Computed values

Crystal	Space group	Case	Method	Result	experiment
K₃Ni₂PdF₉	P4/mmm, no. 123	-	r2SCAN linear response, Monte Carlo	T_N (linear response) 513 K	-
ilmenite-type LiAsO₃	-	-	r2SCAN+rVV10	bulk modulus B0 112 GPa	-
Y4Te3Se3	R3m	-	r2SCAN+D4	net spin moment 0.00 Bohr magnetons per atom	-
Nb₄O₅	I-4m2, no. 119	-	DFT (r2SCAN)	mean atomic volume 12.3 Å3/atom	Nb4O5 (P42/nmc): volume = 11.83 Å³/atom (diffraction)
KMnHO	Cmce, no. 64	-	r2SCAN+rVV10	mean atomic volume 15.5 Å3/atom	-
Rb6K3Rh2O9	C2/m	-	DFT (r2SCAN)	formation energy -1.24 eV/atom	-
NiCSe	P2₁3, no. 198	non-spin-polarized	DFT-PBE	calculated density 6.87 g/cm³; atomisation energy per atom 4.39 eV/atom; density of states at the Fermi level 0.12 per eV per atom	-
Mn2TeO6	P42/mnm	-	DFT-PBE	net spin moment 0.00 Bohr magnetons per atom	-
FeO	C2/m, no. 12	-	r2SCAN+U	μ_0M_s 0.00 T; energy of the lowest non-ferromagnetic order relative to the ferromagnetic state -37.7 meV per magnetic atom	-
W₂HI₂Br₃	C2/m, no. 12	-	r2SCAN+U+rVV10	net spin moment 0.00 Bohr magnetons per atom	-
Ca₂Ir₃Al	P6₃/mmc, no. 194	-	DFT (r2SCAN)	calculated density 10.67 g/cm³; E_compound − E_competing phases -1 meV per atom; atomisation energy per atom 5.50 eV/atom; density of states at the Fermi level 0.54 per eV per atom	-
GdCr3(BO3)4	R32	-	DFT (r2SCAN)	maximum local magnetic moment 6.90 μB; μ_0M_s 0.96 T; energy of the lowest non-ferromagnetic order relative to the ferromagnetic state 1 meV per magnetic atom	-